DFT results

r2SCAN meta-GGA gives Sb at the Nb position ($\mathrm{Sb_{Nb}}$) (site 4 of 4) in trigonal ZrTaNb$_4$N$_6$ (space group No. 156) (1 in every 16 substituted) a lattice constant a of 3.010 Å, a lattice constant c of 16.82 Å, a mean distance from the doped site to its 6 nearest neighbours of 2.361 Å and a change in volume per atom of 1.379 %.

DFT (PBEsol) gives Li at the Mn position ($\mathrm{Li_{Mn}}$) (3-fold site) in cubic Mn$_{23}$C$_6$ (space group No. 225) (1 in every 23 substituted) (remark: doubtful) a lattice constant a of 10.23 Å, a mean distance from the doped site to its 3 nearest neighbours of 2.082 Å and a change in volume per atom of -0.409 %.

r2SCAN meta-GGA predicts that Li at the Cd position ($\mathrm{Li_{Cd}}$) (site 5 of 5) in triclinic Cd$_5$Zn$_2$Se$_3$Te$_4$ (space group No. 1) (1 in every 10 substituted) has a lattice constant a of 4.306 Å, a lattice constant b of 9.940 Å, a lattice constant c of 10.87 Å, a mean distance from the doped site to its 4 nearest neighbours of 2.622 Å and a change in volume per atom of -1.611 %.

r2SCAN meta-GGA predicts that orthorhombic CsKSb$_3$ (space group No. 69) has a lattice constant a of 9.250 Å, a lattice constant b of 10.92 Å and a lattice constant c of 17.71 Å.

DFT (PBEsol) predicts that triclinic ZnGa$_2$S$_2$Te$_2$ (space group No. 1) has a lattice constant a of 5.507 Å, a lattice constant b of 5.704 Å, a lattice constant c of 6.736 Å, a density of 4.963 g/cm³, a mean distance to the nearest neighbour of 2.410 Å and a mean distance from Te to its 3 nearest neighbours of 2.619 Å.

r²SCAN+rVV10 gives P at the S position ($\mathrm{P_{S}}$) (2-fold site) in monoclinic PtGeS$_2$Se (space group No. 12) (8.33% P substitution) a lattice constant a of 14.39 Å, a lattice constant b of 3.535 Å, a lattice constant c of 9.411 Å, a mean distance from the doped site to its 2 nearest neighbours of 2.318 Å and a change in volume per atom of -0.160 %.

r²SCAN+rVV10 gives H at the O position ($\mathrm{H_{O}}$) (site 3 of 3) in rhombohedral Ta$_2$Cr$_2$O$_{11}$ (space group No. 166) (1 in every 22 substituted) a lattice constant a of 5.419 Å, a lattice constant c of 23.75 Å, a mean distance from the doped site to its nearest neighbour of 1.596 Å and a change in volume per atom of -2.676 %.

r2SCAN meta-GGA gives Na substituting for Y in tetragonal YC2 (space group I4/mmm) (1 in 8) a lattice constant a of 3.693 Å, a lattice constant c of 6.208 Å, a mean distance from the doped site to its 10 nearest neighbours of 2.695 Å and a change in volume per atom of 1.343 %.

r2SCAN meta-GGA gives rhombohedral Zr$_4$RhCu$_3$ (space group No. 166) a lattice constant a of 4.608 Å and a lattice constant c of 22.67 Å.

DFT (PBEsol) predicts that Fe at the Co position ($\mathrm{Fe_{Co}}$) in tetragonal rubidium cobalt fluoride (space group No. 123) (1 in every 6 substituted) has a lattice constant a of 4.070 Å, a lattice constant c of 4.127 Å, a mean distance from the doped site to its 6 nearest neighbours of 2.017 Å and a change in volume per atom of 0.716 %.

HSE06 hybrid DFT gives AcZnAsO (space group P4/nmm) a lattice constant a of 4.183 Å, a lattice constant c of 9.336 Å, a density of 7.794 g/cm³, a mean distance to the nearest neighbour of 2.518 Å and a shortest distance between two atoms of 2.454 Å.

r2SCAN meta-GGA gives Ba2YAuO6 (space group Fm-3m) a lattice constant a of 8.388 Å.

HSE06 hybrid DFT gives monoclinic Pb$_6$SSe$_3$Te$_2$ (space group No. 12) a lattice constant a of 7.662 Å, a lattice constant b of 13.30 Å and a lattice constant c of 7.663 Å.

DFT (PBEsol) predicts that InAl2NAs2 (space group P1) has a lattice constant a of 3.726 Å, a lattice constant b of 5.320 Å, a lattice constant c of 6.616 Å, a density of 4.785 g/cm³, a mean distance to the nearest neighbour of 2.153 Å and a mean distance from Al to its nearest neighbour of 1.970 Å.

r2SCAN meta-GGA gives Pb at the Y position ($\mathrm{Pb_{Y}}$) in monoclinic YSc$_4$AlN$_6$ (space group No. 10) (1 in every 4 substituted) a lattice constant a of 5.534 Å, a lattice constant b of 3.184 Å, a lattice constant c of 7.799 Å, a mean distance from the doped site to its 6 nearest neighbours of 2.298 Å and a change in volume per atom of -0.434 %.

r2SCAN meta-GGA predicts that As at the Ru position ($\mathrm{As_{Ru}}$) in tetragonal Ca$_2$Ru$_2$O$_7$ (space group No. 141) (1 in every 8 substituted) has a lattice constant a of 7.166 Å, a lattice constant c of 10.13 Å, a mean distance from the doped site to its 6 nearest neighbours of 1.858 Å and a change in volume per atom of -0.864 %.

r2SCAN meta-GGA predicts that Zr at the Ti position ($\mathrm{Zr_{Ti}}$) in tetragonal TiNbCo$_4$Al$_2$ (space group No. 115) (1 in every 4 substituted) has a lattice constant a of 3.557 Å, a lattice constant c of 8.087 Å, a mean distance from the doped site to its 12 nearest neighbours of 2.684 Å and a change in volume per atom of 1.577 %.

r2SCAN meta-GGA predicts that Na at the Sr position ($\mathrm{Na_{Sr}}$) in orthorhombic SrCa$_2$ZnN (space group No. 47) (1 in every 6 substituted) has a lattice constant a of 4.842 Å, a lattice constant b of 4.852 Å, a lattice constant c of 5.240 Å, a mean distance from the doped site to its 2 nearest neighbours of 2.703 Å and a change in volume per atom of -1.251 %.

r2SCAN meta-GGA predicts that rhombohedral RbCrSe$_2$ (space group No. 166) has a lattice constant a of 3.862 Å and a lattice constant c of 23.09 Å.

r²SCAN+D3(BJ) gives monoclinic TaSn$_3$S$_8$ (space group No. 12) a lattice constant a of 13.36 Å, a lattice constant b of 3.579 Å, a lattice constant c of 12.85 Å, a density of 4.875 g/cm³, a mean distance to the nearest neighbour of 2.515 Å and a β of the conventional cell of 118.4 °.

r2SCAN meta-GGA predicts that Cr at the Pd position ($\mathrm{Cr_{Pd}}$) in trigonal palladium ditelluride (space group No. 164) (1 in every 9 substituted) has a lattice constant a of 4.061 Å, a lattice constant c of 5.317 Å, a mean distance from the doped site to its 6 nearest neighbours of 2.729 Å and a change in volume per atom of 1.256 %.

DFT (PBEsol) predicts that a thin (100)-oriented layer of Ca$_2$Pd$_2$Bi (ca. 8 Å thick, in the ordered crystal's own setting) has a lattice constant a of 3.713 Å, a lattice constant b of 7.757 Å, a mean distance to the nearest neighbour of 2.849 Å and a height between the outermost atoms of 6.212 Å.

r2SCAN meta-GGA predicts that In at the Al position ($\mathrm{In_{Al}}$) in cubic Cr$_3$Al (space group No. 223) (12.5% In substitution) has a lattice constant a of 4.588 Å, a mean distance from the doped site to its 12 nearest neighbours of 2.632 Å and a change in volume per atom of 1.702 %.

When CaZn2Si2 (I4/mmm) is measured, a = 4.17, c = 10.58 Å. r2SCAN meta-GGA predicts that tetragonal CaZn$_2$Si$_2$ (space group No. 139) has a lattice constant a of 4.200 Å and a lattice constant c of 10.14 Å.

r²SCAN+rVV10 gives orthorhombic InAlS$_2$ (space group No. 62) a lattice constant a of 7.889 Å, a lattice constant b of 3.700 Å, a lattice constant c of 13.00 Å, a density of 3.604 g/cm³, a mean distance to the nearest neighbour of 2.365 Å and a mean distance from S to its nearest neighbour of 2.231 Å.

HSE06 hybrid DFT predicts that In substituting for Zn in Ag2ZnSiS4 (space group Pc) (1 in 4) has a lattice constant a of 6.490 Å, a lattice constant b of 6.750 Å, a lattice constant c of 10.31 Å, a mean distance from the doped site to its 4 nearest neighbours of 2.639 Å and a change in volume per atom of 2.375 %.

r2SCAN meta-GGA predicts that hexagonal manganese(II) oxide (space group No. 189) (remark: doubtful) has a lattice constant a of 5.295 Å.

r2SCAN meta-GGA gives Sr2RuRhGe2 (space group P-4m2) a lattice constant a of 4.305 Å and a lattice constant c of 7.507 Å.

r2SCAN meta-GGA predicts that Pb substituting for In (next to 5 In and 6 Pd) in PdIn (space group C2/m) (1 in 15) has a lattice constant a of 13.23 Å, a lattice constant b of 4.435 Å, a lattice constant c of 7.604 Å, a mean distance from the doped site to its 11 nearest neighbours of 3.063 Å and a change in volume per atom of 0.771 %.

r²SCAN+D3(BJ) predicts that monoclinic Zr$_2$SSe$_2$Te (space group No. 8) has a lattice constant a of 14.37 Å, a lattice constant b of 3.801 Å, a lattice constant c of 6.582 Å, a density of 5.189 g/cm³, a mean distance to the nearest neighbour of 2.658 Å and a β of the conventional cell of 117.2 °.

r2SCAN meta-GGA predicts that a 2D sheet of TiGeTe$_4$ has a lattice constant a of 3.922 Å, a lattice constant b of 10.88 Å and a height between the outermost atoms of 7.168 Å.

r2SCAN meta-GGA predicts that Ga substituting for Si in La3CuAl3Si2 (space group P31m) (1 in 6) has a lattice constant a of 7.249 Å, a lattice constant c of 4.406 Å, a mean distance from the doped site to its 9 nearest neighbours of 3.050 Å and a change in volume per atom of 0.640 %.